Calculated properties

rVV10 run on C2FeN2S2 (C2/m, no. 12), -0.75% [100] uniaxial strain (remark: not the ground state) finished: mean atomic volume = 17 Å³/atom; vs experiment: unstrained C2FeN2S2 (C2/m): volume 16.92 Å³/atom (10 K, diffraction)
r2SCAN meta-GGA run on In4P4PbSe (R3m, no. 160), at the lattice parameters of CdIn4P4Se finished: lowest zone-centre optic mode frequency (negative when imaginary) = -35.92 cm⁻¹
SevenNet-l3i5 (machine-learned potential) run on tetragonal strontium acetylide (I4/mmm, no. 139), (110)-plane biaxial strain: +2.4% finished: mean atomic volume = 20 Å³/atom; vs experiment: unstrained SrC2 (I4/mmm): volume 19.09 Å³/atom (diffraction)
SOGGA11 run on BaNiO4Sr2 (C2/c, no. 15), at 7.5 GPa finished: magnetic moment = 0.2 Bohr magnetons per atom
SCAN run on MgPb2SSe2 (Cmc21, no. 36) (remark: doubtful: it includes the strain energy of another functional's geometry) finished: heat of formation = -0.9 eV per atom
optB88-vdW run on ordered Hf0.5Zr0.5SeTe (P-3m1, no. 164) (remark: without LO-TO splitting) finished: highest phonon wavenumber at q = 0 (without LO–TO splitting) = 221 cm⁻¹
HSE06 hybrid DFT run on Al2GaMgSr (Imm2, no. 44) (remark: doubtful: it includes the strain energy of another functional's geometry) finished: heat of formation = -0.3 eV per atom
r2SCAN meta-GGA run on Al3NP2 (C222, no. 21) finished: mean atomic volume = 16 Å³/atom
DFT (PBEsol) run on Ir6Zn3Zr2Al (Immm) finished: heat of formation = -0.6 eV per atom
DFT (PBEsol) run on CaLaRh2 (Fm-3m, no. 225) finished: resistivity ρ at 300 K = 15 μΩ cm
DFT-LDA run on MoSi2-type AlAu2, +1.6% [110] uniaxial strain finished: lowest zone-centre optic mode frequency (negative when imaginary) = 87.50 cm⁻¹
r2SCAN+D3(BJ) run on ordered In0.5Ga0.5S0.75Se0.25 (R3m, no. 160) finished: heat of formation = -0.7 eV per atom
rSCAN run on rocksaline MgMoN2, (10-10)-plane biaxial strain: -4.5% finished: mean atomic volume = 9 Å³/atom; vs experiment: unstrained MgMoN2 (P63/mmc): volume 9.68 Å³/atom (298 K, diffraction)
r2SCAN meta-GGA run on K2NaAgF6 (Fm-3m) (remark: doubtful: the cells may be in different spin or electronic states, so their differences needn't come from the stated change; without LO-TO splitting) finished: highest phonon wavenumber at q = 0 (without LO–TO splitting) = 492 cm⁻¹
DFT (PBEsol) run on AgCu5 (P4/mmm, no. 123), +0.75% [110] uniaxial strain finished: mean atomic volume = 12 Å³/atom
r2SCAN meta-GGA run on BaCdS2 (R-3m) finished: lowest zone-centre optic mode frequency (negative when imaginary) = 55.94 cm⁻¹
r2SCAN meta-GGA run on Ga3AsSb2 (P-4m2) finished: cell parameter a = 4.234 angstrom, unit-cell edge length c = 17.90 angstrom, density ρ = 5.461 g/cm³, average nearest-neighbor distance ⟨d_NN⟩ = 2.572 angstrom
PET-OMAD-S (machine-learned potential) run on wulfenite (PbMoO4) (I41/a) finished: elastic modulus C44 = 23.69 GPa, highest phonon frequency at q = 0 for the cell used in the calculation = 848.5 cm⁻¹, Poisson's ratio (Voigt–Reuss–Hill average) = 0.343, polycrystalline longitudinal sound velocity = 3.861 km s⁻¹, shear sound speed (polycrystalline) = 1.888 km s⁻¹, θ_D^el = 257.6 K; vs experiment: C44 26.4 GPa (wulfenite, single crystal, 298 K), Poisson's ratio 0.348 (298 K, Hill average from single-crystal elastic constants, ultrasonic pulse), longitudinal speed of sound 3.66 km/s, transverse speed of sound 1.899 km/s (298 K, Hill average from single-crystal elastic constants, ultrasonic pulse), Debye temperature 190 K (scheelite, from elastic constants)
HSE06 hybrid DFT run on Fe2MnNZn (P4/mmm, no. 123), +2% biaxial strain parallel to (110), zero out-of-plane strain finished: electronic density of states near the Fermi level (within about 0.2 eV) = 0.268 states/eV per atom, spin polarization around the Fermi energy = -48.84 %, highest spin moment of any atom = 3.592 μB, strain energy per atom = 7.870 meV/atom, mean biaxial stress (tension positive) = 4.816 GPa
PET-OMat-S (machine-learned potential) run on Al2CaNiZn (I4mm, no. 107) (remark: without LO-TO splitting) finished: highest phonon wavenumber at q = 0 (without LO–TO splitting) = 311 cm⁻¹
optPBE-vdW run on Cu3In3Se8Si (P-4, no. 81) finished: mean atomic volume = 26 Å³/atom
WC+SOC run on LaMgNi2 (R-3m, no. 166), at the lattice parameters of LaNi2In finished: electronic density of states near the Fermi level (within about 0.2 eV) = 0.665 states/eV per atom, Fermi-surface average of v_F = 3.328 10⁵ m/s
PBEsol0 run on GaH2K (Cmcm, no. 63) finished: Hill shear modulus = 13.01 GPa, E_VRH = 32.51 GPa, Poisson's ratio (Voigt–Reuss–Hill average) = 0.250, polycrystalline longitudinal sound velocity = 3.867 km s⁻¹, shear sound speed (polycrystalline) = 2.233 km s⁻¹, θ_D^el = 283.5 K
r2SCAN meta-GGA run on NaRhSe2 (P-3m1, no. 164) finished: mean atomic volume = 20 Å³/atom
HISS run on Ag2CaGaS4 (I-42m, no. 121) finished: theoretical electronic band gap = 0.0 eV
vdW-DF-C09 run on magnesium monosulfide (R3m, no. 160) finished: lowest zone-centre optic mode frequency (negative when imaginary) = 62.54 cm⁻¹
rev-vdW-DF2 run on AgV2 (Fmmm, no. 69) finished: mean atomic volume = 15 Å³/atom
r2SCAN meta-GGA run on RuPb2 (I4/mcm) finished: density ρ = 13.09 g/cm³, average nearest-neighbor distance ⟨d_NN⟩ = 2.886 angstrom, cell parameter a = 6.642 angstrom, unit-cell edge length c = 5.931 angstrom, average distance from the Pb site to its 15 nearest neighbors = 3.346 angstrom
DFT (PBEsol) run on ordered Pb2Cd0.5Hg0.5S2Se (P1, no. 1) finished: K_0 = 39 GPa
r2SCAN meta-GGA run on rhombohedral cadmium metastannate, -0.75% [11-20] uniaxial strain finished: cell parameter a = 5.479 angstrom, unit-cell edge length c = 15.06 angstrom, density ρ = 7.142 g/cm³, average nearest-neighbor distance ⟨d_NN⟩ = 2.084 angstrom, shortest bond length from Sn to its first coordination sphere = 2.046 angstrom, d_max from Sn to its first coordination shell = 2.115 angstrom; vs experiment: unstrained CdSnO3 (ilmenite, R-3): a = 5.454, c = 14.968 Å; unstrained CdSnO3 (perovskite type, Pnma): density 7.615 g/cm³ (X-ray cell volume)
DFT-LDA run on Al9TaTi2 (Fmmm, no. 69) finished: theoretical electronic band gap = 0.0 eV
DFT (PBEsol) run on C3Mo4 (R3m, no. 160) finished: electronic density of states near the Fermi level (within about 0.2 eV) = 0.537 states/eV per atom, Hill shear modulus = 131.2 GPa, E_VRH = 346.6 GPa, elastic modulus C11 = 516.0 GPa, elastic modulus C12 = 193.2 GPa, elastic modulus C13 = 241.9 GPa